DFT results

At the vdW-DF3-opt2 level, the Ru-Cu-Al compound Ru3CuAl6 (Amm2, no. 38) shows an electronic density of states near the Fermi level (within about 0.4 eV) of 0.342 states/eV per atom.

At the optB88-vdW level, 1T-TaS2 (P-3m1, no. 164) shows an electronic density of states near the Fermi level (within about 0.4 eV) of 0.470 states/eV per atom.

At the MVS level, L21 MnCo2Ge shows an electronic density of states near the Fermi level (within about 0.4 eV) of 0.543 states/eV per atom, a near-EF spin polarization of -1.62 % and a largest local magnetic moment (spin contribution) of 3.317 μ_B. In experiments on MnCo2Ge (Fm-3m), the ordered moment is 3.25 μB (for Mn, XMCD).

At the LDA level, the Rh-Ga-Al compound RhGa4Al (I4/mcm, no. 140) shows an electronic density of states near the Fermi level (within about 0.4 eV) of 0.351 states/eV per atom.

At the PBEsol level, Al2 As1 Ga1 In3 P3 Sb2 (R3, no. 146) shows an electronic density of states near the Fermi level (within about 0.4 eV) of 0.087 states/eV per atom and an energy of mixing ΔE_mix (reference states: In4Al2P3Sb2As and Ga4Al2P3Sb2As, both in space group R3) of 37.41 meV/atom.

According to HSE12s, a neutral Al vacancy (site 4 of 5) in Sr2Al7Si (P-4m2) (40-atom cell) has an electronic density of states near the Fermi level (within about 0.4 eV) of 0.267 states/eV per atom.

According to r2SCAN-L, ZrSnTe4 (Imma) has an electronic density of states near the Fermi level (within about 0.4 eV) of 0.482 states/eV per atom.

At the v2-sregTM level, Sn substituting for Ta (next to 4 Ga, 8 Ta and 3 Zr) in ZrTa3Ga2 (Fmm2) (1 in 18) shows an electronic density of states near the Fermi level (within about 0.4 eV) of 0.491 states/eV per atom.

At the LAK level, the Ti-Ru-Ni-Al compound TiRuNiAl (F-43m, no. 216) shows an electronic density of states near the Fermi level (within about 0.4 eV) of 0.672 states/eV per atom.

According to r2SCAN, As1 Bi3 Sb2 Y6 (C2, no. 5) has an electronic density of states near the Fermi level (within about 0.4 eV) of 0.127 states/eV per atom and an energy of mixing ΔE_mix (reference states: Y6AsSb5 and Y6AsBi5, both in space group C2/m) of 0.781 meV/atom.

At the HSE06 level, P1 S1 Zr1 (C2/m, no. 12) shows an electronic density of states near the Fermi level (within about 0.4 eV) of 0.118 states/eV per atom.

At the PBEsol level, copper incorporated on the cobalt sublattice (Cu_Co) (next to 8 Co and 4 Nb) in Ta-Nb-Co-Ni compound TaNbCo5Ni (P4/mmm, no. 123) (sublattice concentration 1/20) shows an electronic density of states near the Fermi level (within about 0.4 eV) of 0.870 states/eV per atom, a near-EF spin polarization of -20.85 %, a total spin moment per cell of 5.803 μ_B and a largest local magnetic moment (spin contribution) of 0.384 μ_B.

According to MS1, strontium lanthanum rhodium antimonide (Sr2LaRh4Sb3) (C222, no. 21) has an electronic density of states near the Fermi level (within about 0.4 eV) of 0.618 states/eV per atom.

At the BEEF-vdW level, silver incorporated on the osmium sublattice (Ag_Os) in osmium boride (Os2B3) (P63/mmc, no. 194) (sublattice concentration 1/16) shows an electronic density of states near the Fermi level (within about 0.4 eV) of 0.203 states/eV per atom.

According to HSE06, potassium incorporated on the tantalum sublattice (K_Ta) in tantalum silicide (Ta2Si) (I4/mcm, no. 140) (sublattice concentration 1/16) has an electronic density of states near the Fermi level (within about 0.4 eV) of 0.413 states/eV per atom.

At the TM level, the Ti-Al compound Ti3Al (I4/mmm, no. 139) shows an electronic density of states near the Fermi level (within about 0.4 eV) of 1.079 states/eV per atom.